Task: estimate the vdW-DF-cx result for TaHfSe4 (space group P-6m2, No. 187) (with the lattice vectors of TaMoSe4).
Answer: electronic DOS in a window of about ±0.2 eV centered on the Fermi energy 0.542 states/eV per atom

Q: What does revPBE give for TiTaC2 (space group R3m) (+2% biaxial strain in the (0001) plane)?
A: The electronic DOS in a window of about ±0.2 eV centered on the Fermi energy is 0.356 states/eV per atom and the avg. Fermi velocity vF is 4.738 10⁵ m/s.

Task: estimate the r2SCAN+rVV10 result for PbSi3C3Sn (space group P3m1, No. 156) (with the lattice vectors of GeSi3C3Sn).
Answer: electronic DOS in a window of about ±0.2 eV centered on the Fermi energy 0.247 states/eV per atom

Task: estimate the GFN1-xTB (tight binding) result for Si5CGe4 (space group R3m) (+3% biaxial strain in the (0001) plane, other dimensions held).
Answer: electronic DOS in a window of about ±0.2 eV centered on the Fermi energy 0.056 states/eV per atom, total energy per atom referenced to zero strain 25.59 meV per atom and mean in-plane stress σ∥ (positive = tensile) 6.043 GPa

Task: estimate the WC result for D03-type Cr3Al (remark: doubtful).
Answer: electronic DOS in a window of about ±0.2 eV centered on the Fermi energy 0.395 states/eV per atom, avg. Fermi velocity vF 2.079 10⁵ m/s, near-EF spin polarization -29.53 % and highest spin moment of any atom 1.971 μ_B

Task: estimate the PBEsol result for ZrTaCN (space group P3m1, No. 156) (under biaxial strain of -1.5% in the (0001) plane).
Answer: electronic DOS in a window of about ±0.2 eV centered on the Fermi energy 0.236 states/eV per atom and avg. Fermi velocity vF 5.370 10⁵ m/s

Task: estimate the PBEsol result for ZrCo2 (space group Fd-3m) (+1.5% biaxial strain in the (001) plane).
Answer: electronic DOS in a window of about ±0.2 eV centered on the Fermi energy 1.278 states/eV per atom, total energy per atom referenced to zero strain 5.536 meV per atom and mean in-plane stress σ∥ (positive = tensile) 4.502 GPa

Q: What does rVV10 give for FeNbTe2Se2 (space group P-6m2, No. 187)?
A: The electronic DOS in a window of about ±0.2 eV centered on the Fermi energy is 0.915 states/eV per atom, the near-EF spin polarization is -13.09 %, the modulus of rigidity (Hill average) is 12.57 GPa, the Hill-averaged Young's modulus is 34.05 GPa, the single-crystal elastic constant C11 is 79.25 GPa and the single-crystal elastic constant C12 is 36.66 GPa.

Task: estimate the PBE result for LiCaAgAl (space group F-43m, No. 216) (at a pressure of 5 GPa).
Answer: electronic DOS in a window of about ±0.2 eV centered on the Fermi energy 0.544 states/eV per atom and avg. Fermi velocity vF 4.691 10⁵ m/s

Task: estimate the rev-vdW-DF2 result for GeSi2C2 (space group R3m, No. 160) (at a pressure of 1.5 GPa).
Answer: electronic DOS in a window of about ±0.2 eV centered on the Fermi energy 0.222 states/eV per atom

Q: What does PBEsol give for AgCo2 (space group P-3m1)?
A: The electronic DOS in a window of about ±0.2 eV centered on the Fermi energy is 0.679 states/eV per atom, the avg. Fermi velocity vF is 4.209 10⁵ m/s, the near-EF spin polarization is -52.18 % and the highest spin moment of any atom is 1.741 μ_B.

Task: estimate the AM05 result for HfTaMoSi6 (space group P2, No. 3) (under biaxial strain of +2.4% in the (100) plane).
Answer: electronic DOS in a window of about ±0.2 eV centered on the Fermi energy 0.310 states/eV per atom

Experimentally, NbN (hexagonal epsilon-NbN, P63/mmc) has a shear modulus of 200.5 GPa (ceramic, 300 K, ultrasonic interferometry), a Poisson's ratio of 0.272 (ceramic, 300 K, ultrasonic interferometry) and a longitudinal speed of sound of 8.77 km/s (ceramic, 300 K, ultrasonic interferometry). Experimentally, NbN (hexagonal) has a Young's modulus of 480 GPa.
Task: estimate the rev-vdW-DF2 result for anti-NiAs-type niobium(III) nitride.
Answer: electronic DOS in a window of about ±0.2 eV centered on the Fermi energy 0.314 states/eV per atom, modulus of rigidity (Hill average) 185.7 GPa, Hill-averaged Young's modulus 464.9 GPa, energy per atom referenced to the I41md structure 122.8 meV per atom, Poisson's ratio (Hill) 0.252 and longitudinal wave speed cL in a polycrystal 8.319 km/s

Task: estimate the PBE result for TiTaCu2 (space group Pmm2).
Answer: electronic DOS in a window of about ±0.2 eV centered on the Fermi energy 0.713 states/eV per atom and avg. Fermi velocity vF 3.529 10⁵ m/s

Q: What does PBE give for TiNbRu2 (space group P4/mmm, No. 123)?
A: The electronic DOS in a window of about ±0.2 eV centered on the Fermi energy is 0.749 states/eV per atom and the avg. Fermi velocity vF is 3.535 10⁵ m/s.

Task: estimate the revTPSS result for PbSnPCl (space group R3m, No. 160).
Answer: electronic DOS in a window of about ±0.2 eV centered on the Fermi energy 0.079 states/eV per atom

Q: What does PBEsol give for manganese bismuthide (space group P63/mmc, No. 194) (at a pressure of 4.5 GPa) (remark: doubtful: the average over energy may be far from the value at the Fermi level itself, and can even change the other way)?
A: The electronic DOS in a window of about ±0.2 eV centered on the Fermi energy is 0.601 states/eV per atom, the avg. Fermi velocity vF is 4.826 10⁵ m/s and the near-EF spin polarization is -6.47 %.

Q: What does r2SCAN+rVV10 give for CoCuNiSn (space group F-43m, No. 216)?
A: The electronic DOS in a window of about ±0.2 eV centered on the Fermi energy is 0.645 states/eV per atom, the avg. Fermi velocity vF is 4.711 10⁵ m/s, the near-EF spin polarization is -43.62 % and the highest spin moment of any atom is 1.584 μ_B.

Task: estimate the PBEsol result for Ag2CoBi (space group Fm-3m, No. 225) (with the lattice vectors of Ag2CoSn) (remark: doubtful).
Answer: electronic DOS in a window of about ±0.2 eV centered on the Fermi energy 1.334 states/eV per atom, avg. Fermi velocity vF 1.934 10⁵ m/s and near-EF spin polarization -79.99 %

Task: estimate the PBE result for K2TlRuF6 (space group Fm-3m, No. 225).
Answer: electronic DOS in a window of about ±0.2 eV centered on the Fermi energy 0.758 states/eV per atom, near-EF spin polarization -100 % and highest spin moment of any atom 0.838 μ_B

Task: estimate the r2SCAN result for TaTi2Al6 (space group C222, No. 21) (at a pressure of 10 GPa) (remark: doubtful: the average over energy may be far from the value at the Fermi level itself, and can even change the other way).
Answer: electronic DOS in a window of about ±0.2 eV centered on the Fermi energy 0.982 states/eV per atom

Q: What does r2SCAN+rVV10 give for osbornite (titanium(III) nitride) (under biaxial strain of -0.75% in the (001) plane)?
A: The electronic DOS in a window of about ±0.2 eV centered on the Fermi energy is 0.398 states/eV per atom, the avg. Fermi velocity vF is 7.420 10⁵ m/s, the total energy per atom referenced to zero strain is 2.302 meV per atom and the mean in-plane stress σ∥ (positive = tensile) is -5.429 GPa.

Q: What does PBEsol give for yttrium dialuminide (space group Fd-3m, No. 227) (+1% biaxial (001) strain at constant perpendicular cell length)?
A: The electronic DOS in a window of about ±0.2 eV centered on the Fermi energy is 0.600 states/eV per atom.

Task: estimate the rev-vdW-DF2 result for TaMoS2Te2 (space group P-6m2, No. 187) (+1.6% uniaxial strain parallel to [0001]).
Answer: electronic DOS in a window of about ±0.2 eV centered on the Fermi energy 0.708 states/eV per atom, total energy per atom referenced to zero strain 0.577 meV per atom and uniaxial stress (tension positive) 0.686 GPa